DFT results

beta-MnS in F-43m / PBE / highest phonon frequency as q → 0 including the nonanalytic term 321 cm-1 / longitudinal-optical (LO) phonon frequency at the Brillouin zone center 321 cm-1
inverse spinel MgFe2O4 in Imma / r²SCAN+U, harmonic (remark: with Born charges and ε∞ in PBEsol+U) / highest phonon frequency as q → 0 including the nonanalytic term 703 cm-1
frankdicksonite (BaF2), r2SCAN-optimized structure / r²SCAN with independent particles and r²SCAN's gap, at long wavelengths / optical index n 1.54 / birefringence δ 0.000; vs observed: refractive index = 1.45 (IR window material)
aluminum antimonide AlSb / revPBE+D3 / formation energy -0.02 eV atom⁻¹; vs observed: formation enthalpy = -12.44 kcal/mol (sphalerite, 298 K, extrapolated from 800 K with constant ΔCp, solid-electrolyte emf)
Heusler Pd2TiSn / PBE / formation energy -0.59 eV atom⁻¹
ZrSiS in P4/nmm / HSE06 / elastic constant C33 238 GPa / elastic constant C44 95.1 GPa / elastic constant C66 135 GPa
Li2In2SiSe6 in Cc, using the r2SCAN-rVV10 relaxed structure / PBEsol-1/2 / calculated E_gap 2.67 eV; vs observed: optical gap = 2.54 eV (at an unstated temperature)
Hf2SnC MAX phase in P63/mmc / B3LYP / rigidity modulus μ of the isotropic aggregate 77.2 GPa / polycrystalline Young's modulus E 195 GPa / ν (polycrystalline) 0.261 / elastic constant C11 235 GPa / elastic constant C12 85.3 GPa / elastic constant C13 85.5 GPa; vs observed: Young's modulus = 237 GPa (211 MAX phase)